First-principles data

| Crystal | Symmetry | Theory | Result | measured |
|---|---|---|---|---|
| monoclinic InSb2S4Cl | No. 12 | r2SCAN | cell length a 20.290 angstrom; length of lattice vector b 3.865 angstrom; length of lattice vector c 11.783 angstrom; β angle 119.02 deg | a = 19.877, b = 3.852, c = 11.484 Å (293 K, X-ray diffraction, on the paper's own axes) |
| hexagonal Mn5Si3 | No. 193 | r2SCAN+D4 | cell length a 6.937 angstrom; length of lattice vector c 4.804 angstrom | a = 6.912, c = 4.81 Å (hexagonal) |
| smithsonite (zinc carbonate) | No. 167 | RPBE | formation energy from the elements -1.3 eV/atom | formation enthalpy -813 kJ/mol (298 K) |
| CeOs4P12 | Im-3 | LAK | modulus of elasticity in shear (isotropic) 130 GPa; orientation-averaged Young's modulus 313 GPa; isotropic Poisson ratio ν 0.208; C11 348 GPa; C12 93.5 GPa; C13 93.5 GPa | - |